Within HSE, K2SrGe4 (R3m) is found to have a calculated smallest valence-to-conduction band separation at the same k-point of 1.56 eV and a ρ of 3.52 g/cc. CaAs (P-62m) was studied in r²SCAN, where its calculated smallest valence-to-conduction band separation at the same k-point equals 1.23 eV. Rb2LuInBr6 (P21/c) was studied in HSE, where its calculated smallest valence-to-conduction band separation at the same k-point equals 3.97 eV. Within r²SCAN, AgBiCr4O14 (I4) is found to have a calculated smallest valence-to-conduction band separation at the same k-point of 2.07 eV. Within r²SCAN, SrP2O4F4 (C2/c) is found to have a calculated smallest valence-to-conduction band separation at the same k-point of 6.66 eV. Within HSE, Li47N11Te7 (Cm) is found to have a calculated smallest valence-to-conduction band separation at the same k-point of 3.12 eV. Within r²SCAN, KLi2AlF6 (P312) is found to have a calculated smallest valence-to-conduction band separation at the same k-point of 8.20 eV. Ba2NiUO6 (Fm-3m) was studied in r2SCAN+U, where its calculated smallest valence-to-conduction band separation at the same k-point equals 1.65 eV. Within PBE0, KMg(CO3)(HCO3)·H2O (P1) is found to have a calculated smallest valence-to-conduction band separation at the same k-point of 6.95 eV, a ρ of 2.31 g/cc and an E_hull (compound itself excluded from the hull) of 50 meV atom⁻¹. Within GGA-PBE, NH4Br (P4/nmm) is found to have a calculated smallest valence-to-conduction band separation at the same k-point of 4.31 eV. Within r2SCAN+U, AgCrF5 (C2/c) is found to have a calculated smallest valence-to-conduction band separation at the same k-point of 0.64 eV. SrSiN2 (I-42d) was studied in HSE, where its calculated smallest valence-to-conduction band separation at the same k-point equals 4.79 eV. Experimentally, SrSiN2 (P21/c) has a band gap of 4.2 eV (powder, diffuse reflectance). Within HSE, Pt2PI (P-4m2) is found to have a calculated smallest valence-to-conduction band separation at the same k-point of 0.17 eV. Li4SnS4 (C2) was studied in GGA-PBEsol, where its calculated smallest valence-to-conduction band separation at the same k-point equals 2.49 eV. When Li4SnS4 (orthorhombic, Pnma) is measured, the band gap is 3.54 eV. Cr2O(PO4) (C2/c) was studied in r2SCAN+U, where its calculated smallest valence-to-conduction band separation at the same k-point equals 0.99 eV. Within HSE, MnCN2 (P63/mmc) is found to have a calculated smallest valence-to-conduction band separation at the same k-point of 3.95 eV and a ρ of 3.39 g/cc. Within HSE, LiBi3O6 (R3) is found to have a calculated smallest valence-to-conduction band separation at the same k-point of 2.12 eV. Ta3O4 (P-31m) was studied in HSE, where its calculated smallest valence-to-conduction band separation at the same k-point equals 1.78 eV. ThI2Cl2 (I41md) was studied in HSE, where its calculated smallest valence-to-conduction band separation at the same k-point equals 3.59 eV. Within HSE, UNbO4(OH)2 (Pc) is found to have a calculated smallest valence-to-conduction band separation at the same k-point of 3.51 eV. Ti2GeO6 (C2) was studied in HSE, where its calculated smallest valence-to-conduction band separation at the same k-point equals 5.21 eV, its ρ equals 3.58 g/cc and its E_hull (compound itself excluded from the hull) equals 56 meV atom⁻¹. Rb2CuVS4 (Fddd) was studied in HSE, where its calculated smallest valence-to-conduction band separation at the same k-point equals 2.59 eV. Within r²SCAN, PbZrS3 (Pnma) is found to have a calculated smallest valence-to-conduction band separation at the same k-point of 1.26 eV. NdPS4 (I41/acd) was studied in HSE (remark: 4f levels left out), where its calculated smallest valence-to-conduction band separation at the same k-point equals 3.32 eV. Within HSE, ordered Cs0.75Li0.25Sn (Cmcm) is found to have a calculated smallest valence-to-conduction band separation at the same k-point of 0.56 eV. Within r2SCAN+rVV10, V2MoO8 (P1) (spin-paired calculation) is found to have a calculated smallest valence-to-conduction band separation at the same k-point of 1.88 eV. Within HSE, Ra3SrTh2O8 (Cm) is found to have a calculated smallest valence-to-conduction band separation at the same k-point of 4.30 eV. RbAcHgTe3 (Cmcm) was studied in HSE, where its calculated smallest valence-to-conduction band separation at the same k-point equals 1.77 eV. Ruddlesden–Popper Ba3Zr2O7 was studied in HSE, where its calculated smallest valence-to-conduction band separation at the same k-point equals 4.87 eV, its ρ equals 6.13 g/cc and its E_hull (compound itself excluded from the hull) equals -1 meV atom⁻¹. Ba2FeRuO6 (Fm-3m) was studied in r²SCAN, where its calculated smallest valence-to-conduction band separation at the same k-point equals 1.04 eV. Within HSE, Rb2PdAu2(CN)4 (P-1) is found to have a calculated smallest valence-to-conduction band separation at the same k-point of 3.63 eV, a calculated band gap in the presence of spin-orbit coupling of 3.56 eV and a ρ of 3.87 g/cc. Ca3Lu2Hf3O12 (P1) was studied in r²SCAN, where its calculated smallest valence-to-conduction band separation at the same k-point equals 4.72 eV.